| Compound | Space group | Case | Theory | Atomic volume [Å^3/atom] | lab value |
|---|---|---|---|---|---|
| Sr3SSe2 | No. 164 | at 2 GPa | PET-MAD-S 1.6+D3(BJ) (machine-learned potential) | 28.1 | - |
| HfSeH2 | No. 160 | -1.5% biaxial strain in the (0001) plane | MACE-MPA-0 (machine-learned potential) | 11.5 | - |
| ScGaAl | P-6m2 | - | PET-OMAD-S (machine-learned potential) | 17.3 | - |
| BeTe | No. 164 | - | SevenNet-l3i5+D3(BJ) (machine-learned potential) | 21.9 | - |
| Sn3S2Se | No. 63 | - | r2SCAN+rVV10 | 25.3 | - |
| Ag2HgPbS2Se2 | Fmm2 | - | r2SCAN+rVV10 | 26.6 | - |
| HPbSeCl | No. 12 | - | rVV10 | 25.1 | - |
| VCo3 | No. 221 | - | HSEsol | 10.1 | VCo3 (P6/mmm): volume 11.21 Å³/atom (diffraction) |
| La4Ru4Si3Ge | No. 107 | at 1.5 GPa | hybrid DFT (HSE06) | 21.2 | - |
| NbRuSi | No. 187 | - | MS1 | 14.7 | - |
| Zn3N2 | C2/m | - | hybrid DFT (HSE06) | 11.0 | - |
| AlSb | No. 136 | - | PET-OMat-S (machine-learned potential) | 31.9 | AlSb (F-43m): volume 28.86 Å³/atom (diffraction) |
| ZrMnCoGe | F-43m | - | MACE-MPA-0 (machine-learned potential) | 14.3 | - |
| SrRhGa3 | No. 107 | - | SCAN | 20.1 | - |
| WPd2 | No. 71 | - | optB88-vdW | 15.1 | - |
| Sc6PtAuIn4 | I4/mmm | - | SG4 | 20.6 | - |